Task: estimate the the study of doping limits (r2SCAN, against HSE06's band edges) result for Li6TaSb17O48 (C2).
Answer: n-type pinning energy below the CBM -1.43 eV and Fermi-level limit for hole doping, measured upward from the top of the valence band 1.55 eV

Task: estimate the r2SCAN+rVV10 result for Zn2P2S6 (P-1).
Answer: magnetic moment per atom 0.00 μ_B/atom

In the lab, MgSnN2 (alloy, Fm-3m) shows a band gap of 2.3 eV.
Q: What does DFT (r2SCAN) give for magnesium tin nitride (MgSnN2) (P41212)?
A: The calculated band gap Eg is 1.61 eV.

Measurements on Sc2Co3Si (P63/mmc) find a volume of 13.96 Å³/atom (diffraction).
Q: What does DFT (r2SCAN) give for Sc2Co3Si (P63/mmc)?
A: The average volume per atom is 13.8 Å³ per atom.

Experimentally, Cd5Te4Se (alloy, F-43m) has a band gap of 1.43 eV (photoluminescence).
Q: What does hybrid DFT (HSE06) give for Cd5Te4Se (P3m1)?
A: The calculated minimum direct band gap is 1.17 eV.

Q: What does DFT (r2SCAN) give for PtCr2O6 (P42/mnm)?
A: The average volume per atom is 9.9 Å³ per atom.

Q: What does r2SCAN (on a learned potential's structures, which DFT didn't relax again where its forces were small, with any size correction from that potential's own relaxations) give for Si41C39 (P-4) (ion: Cu, by: interstitial, directions: 1)?
A: The Em (Cu_i, lowest-barrier path) is 1.71 eV.

Task: estimate the DFT (r2SCAN) result for the L12 Ag3Au(1 1 0) surface.
Answer: workfunction 4.40 eV

Q: What does r2SCAN+rVV10 give for Cu2MgRe2Cl12 (P2)?
A: The bulk modulus is 22 GPa.

Q: What does DFT (r2SCAN) give for Zr6C2N (C2/m)?
A: The bulk modulus is 131 GPa.

Q: What does hybrid DFT (HSE06) give for ordered KTe0.5Se1.5 (P213)?
A: The calculated band gap Eg is 2.21 eV.

Task: estimate the DFT (r2SCAN) result for ScNi4As2 (P42/mnm).
Answer: formation enthalpy -0.61 eV atom⁻¹

Q: What does DFT (r2SCAN) give for the double perovskite Ba2FeWO6(1 0 0) surface (Fm-3m)?
A: The workfunction is 1.30 eV.

Task: estimate the HSEsol result for HgSb2O6 (P-31m).
Answer: average volume per atom 12.9 Å³ per atom

Q: What does DFT (r2SCAN) give for Ca12Si3O16(OH)4 (P-4)?
A: The Eb (hydrogenic donor) is 52.94 meV, the aB* of a hydrogen-like donor is 9.4 Å and the static relative permittivity εr screening a point charge is 14.7.

Task: estimate the DFT (r2SCAN) result for the (2 1 2) surface plane of vanadium dioxide (VO2) (P4/nmm) (remark: perhaps lowered by a distortion).
Answer: surface energy γ 1.02 J/m²

Q: What does DFT (r2SCAN) give for a neutral Pt vacancy in Mg32Pt17 (P-4m2)?
A: The change in net spin moment caused by a single vacancy is 0.00 μ_B.

Q: What does DFT (r2SCAN) give for the spinel CaY2S4(3 1 1) surface?
A: The surface energy γ is 0.82 J/m².

Task: estimate the r2SCAN+rVV10 result for ZrNiGe (Pnma).
Answer: calculated density 8.00 g cm⁻³, decomposition energy ΔEd (compound minus competing phases) 20 meV per atom, cohesive energy 5.82 eV atom⁻¹ and electronic density of states at the Fermi level N(EF) 0.17 per eV per atom

Task: estimate the DFT-PBEsol result for CaLaGe3 (Cmcm).
Answer: average volume per atom 23.6 Å³ per atom

Task: estimate the DFT (r2SCAN) result for YScSeS2 (Pnma).
Answer: magnetic moment per atom 0.00 μ_B/atom

Task: estimate the r2SCAN+rVV10 result for InVO2F4 (P-1).
Answer: bulk modulus 35 GPa

Q: What does DFT (r2SCAN) give for LiBa3Cu5Ag (P21/m)?
A: The average volume per atom is 25.1 Å³ per atom.

Task: estimate the hybrid DFT (HSE06) result for CdSn23O36 (P1).
Answer: calculated Eg^SOC 2.84 eV